fluorite ThO2 by vdW-DF3-opt2 => bulk modulus 197 GPa [observed: bulk modulus = 193 GPa (fluorite)]
zinc-blende CdSe (F-43m) by MS2 => formation energy -0.58 eV per atom [observed: CdSe (α, P63mc): formation enthalpy = -146.2 kJ/mol (298.15 K, vapour pressure)]
Nb2CAs MAX phase by SCAN (remark: without LO-TO splitting) => highest zone-center phonon frequency 605 cm⁻¹
wulfenite (PbMoO4) (#88) by RPBE => lattice constant a 5.580 Å, lattice constant c 12.624 Å [observed: a = 5.435, c = 12.11 Å (wulfenite)]
NaInSe2 (#166), at the r²SCAN equilibrium geometry by mBJ => calculated band gap 2.00 eV
MnGeO3 (#61) by PBEsol => lattice constant a 5.446 Å, lattice constant b 19.236 Å, lattice constant c 9.233 Å [observed: a = 5.437, b = 19.245, c = 9.228 Å (diffraction, on the paper's own axes)]
chalcopyrite CdGeP2 (#122) by revPBE => volume 23.6 Å³ per atom [observed: volume = 22.15 Å³/atom (diffraction)]
Cs2TeI6 (#225), at the r2SCAN+rVV10 geometry by B3LYP => calculated band gap 2.16 eV [observed: band gap = 1.5 eV (indirect)]
BiTeI (#156) by BLYP (remark: it relaxed far from the starting structure; the highest polar mode's) => TO phonon at Γ 135 cm⁻¹
H-phase Ti2AlN by r2SCAN => elastic constant C33 311 GPa, elastic constant C44 138 GPa, elastic constant C66 134 GPa
Co2TiSi (Fm-3m) by PET-OMATPES (a learned potential that was trained on r²SCAN), at its own relaxed structure and not DFT's => volume 11.7 Å³ per atom
Li3NiCoMnO6 (C2) by HSE06 => calculated band gap 3.45 eV
CsCdInTe3 (#15) by r²SCANh => lattice constant a 12.694 Å, lattice constant b 12.694 Å, lattice constant c 24.702 Å, cell angle β 97.36 degrees
Zr2SnC MAX phase (P63/mmc) by PBE0 => isotropic shear modulus 86.6 GPa, isotropic Young's modulus 214 GPa, isotropic Poisson's ratio 0.238, elastic constant C11 235 GPa, elastic constant C12 69.8 GPa, elastic constant C13 95.2 GPa [observed: Young's modulus = 178 GPa]
L21 Ni2HfGa by PBE => net magnetic moment 0.00 μB per atom
3R-AgInO2 by revTPSS => volume 14.8 Å³ per atom [observed: volume = 14.63 Å³/atom (diffraction)]
pyrochlore La2Hf2O7 by r2SCAN => lattice constant a 10.773 Å [observed: a = 10.773 Å (cubic pyrochlore, 300 K, powder XRD Rietveld)]
cryolite (Na3AlF6) by vdW-DF2 => calculated band gap 6.62 eV
CsMnBr3 (P63/mmc) by PBEsol => calculated band gap 1.95 eV
BaH2 (Pnma) by PET-MAD (a learned potential that was trained on r²SCAN), at its own relaxed structure and not DFT's => volume 18.4 Å³ per atom [observed: volume = 18.54 Å³/atom (diffraction)]
HoPt3 (#221) by optB88-vdW => formation energy -1.10 eV per atom
rock-salt AgCl (Fm-3m) by r2SCAN => longitudinal speed of sound 3.32 km/s, transverse speed of sound 1.22 km/s, Debye temperature 147 K [observed: longitudinal speed of sound = 3.132 km/s (rock salt, 293 K, Hill average of single-crystal constants, ultrasonic pulse), transverse speed of sound = 1.194 km/s (rock salt, 293 K, Hill average of single-crystal constants, ultrasonic pulse), Debye temperature = 180 K]
cubic Laves phase HoRh2 by MS2 => formation energy -0.71 eV per atom
hexagonal WC (P-6m2) by revPBE+D3 => bulk modulus 408 GPa [observed: bulk modulus = 411.8 GPa (powder, synchrotron XRD in a diamond anvil cell to 50 GPa)]
Cs2HfF6 (#164) by optB86b-vdW => formation energy -3.60 eV per atom
BaMn2P2 (I4/mmm) by revPBE => formation energy -0.81 eV per atom
YbVO4 (#141) by RPBE => net magnetic moment 0.17 μB per atom
wurtzite-stannite Li2CdGeS4, at the r²SCAN equilibrium geometry by r²SCANh => calculated least direct gap 3.46 eV [observed: optical gap = 3.1 eV (diffuse-reflectance spectroscopy)]
rock salt AgBr by HSE06 => elastic constant C33 52.5 GPa, elastic constant C44 8.4 GPa, elastic constant C66 8.4 GPa [observed: C44 = 7.25 GPa (single crystal)]
magnetite (Fe3O4) by r²SCAN+D4 => net magnetic moment 0.57 μB per atom [observed: saturation moment per atom = 0.586 μB (magnetite, 0 K)]
Th3P4-type La3Se4 by vdW-DF2 => formation energy -2.05 eV per atom [observed: formation enthalpy = -1340 kJ/mol (298 K)]
type-I clathrate Ba4Au3Ge20 by HSE06 => volume 23.6 Å³ per atom [observed: volume = 23.32 Å³/atom (diffraction)]